Calculated properties

According to r²SCAN, the (010) face of Ge5Si in P2_1/m (8.0 Å film, hydrogen-capped) has an ionization energy of 4.59 eV.
At the rev-vdW-DF2 level, an isolated sheet of titanium dibromide (TiBr2) in C2/m (2 layers) shows an ionization energy of 4.54 eV.
According to HISS, the (311) face of molybdenum dioxide (MoO2) in Fm-3m (8.9 Å film) has an ionization energy of 6.07 eV.
According to r2SCAN+rVV10, a sheet of MnC2O6 in R-3 (4 layers) has an ionization energy of 8.08 eV.
According to r²SCAN, a neutral Sn antisite on the Zn site (Sn_{Zn}) in a sheet of SeSnTeZn (36-atom cell) (remark: doubtful) has an ionization energy of 5.58 eV.
According to TASK, the (010) face of Al2Cs2P2S in C2/m (4.0 Å film) has an ionization energy of 3.27 eV.
At the GGA-PBEsol level, the (11-20) surface of Mg2Cd2S3Te in R3m (4.2 Å film) shows an ionization energy of 5.99 eV.
Experimentally, AgCl (Fm-3m) has an ionisation energy of 6 eV (photoemission threshold). At the r²SCAN level, the (11-20) face of silver chloride (AgCl) in R3m (8.4 Å film) shows an ionization energy of 6.83 eV.
According to r2SCAN+D4+SOC, the (010) face of KRbS in Pnma (9.9 Å film) has an ionization energy of 3.20 eV.
At the HSE12 level, an isolated sheet of I6Mg2V in P-31m (1 layer) shows an ionization energy of 6.94 eV.
According to HISS, the (010) face of Al2Ga3P4Sb in Cm (7.9 Å film) has an ionization energy of 6.01 eV.
According to vdW-DF-cx, a sheet of Zr2TiS6 in C2/m (1 layer) has an ionization energy of 6.23 eV.
At the WC level, the (010) face of magnesium fluoride (MgF2) in Pbcn (5.6 Å film) shows an ionization energy of 8.38 eV.
According to HSE, the (010) face of germanium disulfide (GeS2) in Fdd2 (9.4 Å film) has an ionization energy of 7.00 eV.
Experimentally, SnSe (orthorhombic (GeS-type, Pnma)) has an ionisation energy of 4.92 eV ((100) face, XPS secondary cut-off). According to revTPSS, the (110) face of rock-salt tin selenide (8.4 Å film) has an ionization energy of 4.48 eV.
At the DFT-LDA level, an isolated sheet of diindium pentatelluride (In2Te5) in C2/m (4 layers) shows an ionization energy of 5.07 eV.
At the r2SCAN+D3(BJ) level, a sheet of HgVO3 in P-1 (1 layer) shows an ionization energy of 8.02 eV.
According to r²SCAN, the (100) face of BaCuPS4 in I-4 (10.1 Å film) has an ionization energy of 5.08 eV.
According to MS1, an isolated sheet of Cd2Cl6Mg has an ionization energy of 8.24 eV.
At the mBEEF level, the (100) surface of MgPbS2 in C2/m (22.5 Å film) shows an ionization energy of 4.71 eV.
According to DFT-LDA, the (010) face of ordered InAs0.4Sb0.6 in Cm (4.5 Å film) has an ionization energy of 5.07 eV.
According to HSE, the (001) face of Cs2MoO2S2 in C2/c (8.7 Å film) has an ionization energy of 6.18 eV.
According to HLE17, the (11-20) face of CoCuH6K2 in P-3m1 (5.6 Å film) has an ionization energy of 4.34 eV.
Experimentally, Te (P3121) has an ionisation energy of 4.9 eV (photoemission threshold). According to DFT-LDA, the (0001) face of tellurium (Te) in P3_121 (6.0 Å film) has an ionization energy of 5.54 eV.